Calculated properties

When BaCu₂ (space group P6/mmm, #191) is calculated with r²SCAN, the formation energy is 0.01 eV per atom.

We ran HSE on disilver telluride (space group Cmcm, #63) (spin polarization neglected) and found that its formation energy is -0.14 eV per atom. As measured, Ag2Te (P21/c) has a formation enthalpy of -37.24 kJ/mol.

We ran r²SCAN on CuZr2Te4 (space group Fd-3m) and found that its formation energy is -0.85 eV per atom.

When KIrSe2 (space group R-3m) is calculated with r²SCAN, the formation energy is -0.77 eV per atom.

When Li₂PbSn₂ (space group P4/mmm, #123) is calculated with r²SCAN, the formation energy is -0.23 eV per atom.

We ran r²SCAN on tetragonal CoSe (space group P4/nmm) and found that its formation energy is -0.21 eV per atom. When CoSe (P63/mmc) is measured, the formation enthalpy is -14.6 kcal/mol (298 K).

We ran r²SCAN on Bi₂CdSnO₆ (space group R3, #146) and found that its formation energy is -1.44 eV per atom.

We ran r²SCAN on HfGeS (space group P4/nmm, #129) and found that its formation energy is -1.20 eV per atom.

We ran r2SCAN+rVV10 on Li2(OH)F (space group I4mm) and found that its formation energy is -2.22 eV per atom.

We ran rev-vdW-DF2 on BeICl (space group Cmmm) and found that its formation energy is -1.07 eV per atom.

When LiAuSe (space group Fddd, #70) is calculated with r2SCAN+rVV10, the formation energy is -0.70 eV per atom.

We ran r2SCAN+rVV10 on cubic ruthenium ditelluride and found that its formation energy is -0.41 eV per atom. Experimentally, it has a formation enthalpy of -121.1 kJ/mol (powder, 298.15 K, Knudsen effusion mass spectrometry at 860-1030 K).